Simulation summary

According to GGA-PBEsol, Au (gold) (pressurized to 3 GPa) has an elastic constant C44 of 40.28 GPa, a VRH Poisson's ratio of 0.433, a longitudinal sound velocity vl (polycrystalline) of 3.414 km/s, a transverse elastic wave velocity in the polycrystal of 1.171 km/s and a θD from the mean sound velocity of 155.0 K. In the lab, Au (Fm-3m) at ambient pressure shows a Poisson's ratio of 0.44 (annealed), a longitudinal speed of sound of 3.24 km/s (polycrystal, 295 K), a transverse speed of sound of 1200 m/s, or 1.2 km/s (293 K, hard drawn) and a Debye temperature of 164 K (calorimetric, low temperature). In the lab, Au (fcc, Fm-3m) at ambient pressure shows a C44 of 42 GPa (298 K).
According to PBE+D3(BJ), SrSi (strontium monosilicide) (Cmcm) has a volume of 26.6 Å^3/atom. In experiments on it, the volume is 27.64 Å³/atom (diffraction).
At the GGA-PBEsol level, 2H-SiC (P63mc) (-1% biaxial strain in the (10-10) plane) shows a bulk modulus B0 of 236 GPa. Experimentally, unstrained SiC (zinc-blende (B3, 3C), F-43m) has a bulk modulus of 228 GPa (powder, 300 K, in situ synchrotron XRD).
At the PET-OMAD-S (machine-learned potential) level, defect chalcopyrite zinc gallium telluride shows a volume of 29.5 Å^3/atom.
According to GFN1-xTB (tight binding), cubic BAs (F-43m) has an orientationally averaged effective hole mass (harmonic average) of 0.203 m_0.
At the GGA-PBEsol level, Ga4AsP3 (P-43m) shows a Vickers hardness HV from an empirical formula of 7.635 GPa, a longitudinal sound velocity vl (polycrystalline) of 5.751 km/s, a transverse elastic wave velocity in the polycrystal of 3.359 km/s and a θD from the mean sound velocity of 404.0 K.
At the GGA-PBEsol level, AlCu3 intermetallic (P-6m2) shows a bulk resistivity × MFP, basal plane of 11.28 10⁻¹⁶ Ω m² and a ρ0λ along c of 9.651 10⁻¹⁶ Ω m².
At the mBJ level, wurtzite boron nitride (+0.8% (11-20) biaxial strain) shows a CBM effective mass of 0.44 m_0.